Formula & Space group & Case & Theory & Remark & Result & experiment \\
\hline
CdZrF$_6$ (cadmium zirconium fluoride) & Fm-3m & (001) surface, 8.4 Å film & DFT-r2SCAN & - & calculated E$_g$^dir 6.476 eV & - \\
CsZnInCl$_6$ (cesium zinc indium chloride) & P312 & (11-20) surface, 12.9 Å film & HSEsol & - & calculated E$_g$^dir 4.863 eV & - \\
LaCoN3 & P-1 & - & HISS+SOC & - & calculated E$_g$^dir 2.061 eV & - \\
CdC4N2H4Cl2 & C2/m & - & DFT-r2SCAN & - & calculated E$_g$^dir 3.128 eV & - \\
Pb$_5$SnSe$_6$ (lead tin selenide) & Amm2 & atomically thin sheet, 1 layer & rev-vdW-DF2 & - & calculated E$_g$^dir 1.142 eV & - \\
BaNb$_2$O$_6$ (barium niobium oxide) & Pbam & - & HSEsol & - & calculated E$_g$^dir 4.677 eV & BaNb2O6 (C2221): band gap 3.84 eV (powder, diffuse reflectance) \\
At$_2$Sn & P6$_3$mc & atomically thin sheet, 1 layer & N12-SX & - & calculated E$_g$^dir 2.629 eV; harmonic mean of the directional hole effective masses 0.717 m0 & - \\
BiBrSe & P6$_3$mc & atomically thin sheet, 3 layers & HSE12 & - & calculated E$_g$^dir 1.940 eV & BiBrSe (Pnma): smallest direct gap 1.54 eV (film, room-temperature photoluminescence peak) \\
SSb$_4$Te$_5$ & Cm & - & GW (G₀W₀@r²SCAN) & - & calculated E$_g$^dir 0.344 eV & - \\
Cd$_5$SSe$_2$Te$_2$ & Cm & - & mBEEF & - & calculated E$_g$^dir 1.038 eV & - \\
Ca$_2$PbBr$_6$ (calcium lead bromide) & C2/m & atomically thin sheet, 2 layers & HISS+SOC & - & calculated E$_g$^dir 4.165 eV & - \\
TiS$_3$ (titanium sulfide) & Cmcm & atomically thin sheet, 1 layer & HSE06+D3 & - & calculated E$_g$^dir 1.099 eV; harmonic mean of the directional hole effective masses 0.429 m0 & bulk TiS3 (P21/m): band gap 1.3 eV \\
CuInS$_2$ (copper indium sulfide) & - & film with its surfaces parallel to the (010) planes, about 8 Å thick (on the ordered crystal's own axes), with O for the outermost S & DFT-HSE06 & - & calculated E$_g$^dir 1.476 eV & - \\
Ba$_2$Ge$_2$OY$_2$ & I4/mmm & (100) surface, 4.6 Å film & HISS & - & calculated E$_g$^dir 0.158 eV & - \\
Cs$_4$ZnAs$_2$ (cesium zinc arsenide) & R-3m & (11-20) surface, 12.3 Å film & HISS+SOC & - & calculated E$_g$^dir 1.068 eV & - \\
ClI$_2$Li$_3$ & Imm2 & (100) surface, 8.6 Å film & HSE12s & - & calculated E$_g$^dir 5.500 eV & - \\
Au$_2$Rb$_2$SeTe & Amm2 & (010) surface, 14.0 Å film & DFT-HSE06 & doubtful: the cells may differ in a second way, such as a distortion that only some of them made, so their differences needn't come from the stated change & calculated E$_g$^dir 2.577 eV & - \\
PtSSe & Pm & atomically thin sheet, 2 layers & TM & - & calculated E$_g$^dir 1.096 eV & - \\
Br$_4$Cl$_2$PdRb$_2$ & I4/mmm & (101) surface, 5.9 Å film & DFT-PBEsol & - & calculated E$_g$^dir 0.999 eV & - \\
MoS$_2$Se$_2$W & Pmc2$_1$ & atomically thin sheet, 1 layer & HSE12 & - & calculated E$_g$^dir 2.233 eV & MoS2Se2W (alloy, P63/mmc): optical gap 1.74 eV (nanostructure, UV-Vis absorbance) \\
InSbTe2 & R3m & (11-20) surface, 6.4 Å film & sX-LDA & doubtful: the gap is so narrow that the bands may be crossed or inverted & calculated E$_g$^dir 0.124 eV & - \\
TeO3 & R-3c & (10-10) surface, 5.7 Å film & HISS & - & calculated E$_g$^dir 3.349 eV & - \\
CuGa$_2$AsTe$_2$ & - & (100) film, about 10 Å thick (on the ordered crystal's own axes), with Sb for the outermost As & HISS & - & calculated E$_g$^dir 0.609 eV & - \\
Mo$_2$N$_3$ (molybdenum nitride) & Cm & (010) surface, 17.1 Å film & HISS & doubtful: the gap is so narrow that the bands may be crossed or inverted & calculated E$_g$^dir 0.403 eV & - \\
Cl$_5$Cs$_2$NbSe & I4mm & (100) surface, 7.3 Å film & DFT-HSE06 & - & calculated E$_g$^dir 2.985 eV & - \\
Cd3SSeTe & P6_3mc & - & mBEEF & - & calculated E$_g$^dir 0.653 eV & - \\
BeZn$_3$Se$_4$ (beryllium zinc selenide) & R3m & - & WC & - & calculated E$_g$^dir 1.484 eV & - \\
BH$_4$K & P4$_2$/nmc & (100) surface, 11.6 Å film & HISS & - & calculated E$_g$^dir 7.057 eV & - \\
Tl3OAt & P63/mmc & - & DFT-HSE06 & - & calculated E$_g$^dir 1.785 eV; harmonic mean of the directional hole effective masses 0.379 m0 & - \\
Cs2HfCl4Br2 & C2/m & (100) surface, 19.1 Å film & DFT-PBEsol & - & calculated E$_g$^dir 3.720 eV & - \\
BaCuBi intermetallic & P-6m2 & (11-20) surface, 9.3 Å film & HISS & - & calculated E$_g$^dir 0.896 eV & - \\
InAl$_3$P$_4$ (indium aluminum phosphide) & Cm & (010) surface, 7.9 Å film & r²SCAN+D4 & - & calculated E$_g$^dir 2.240 eV & - \\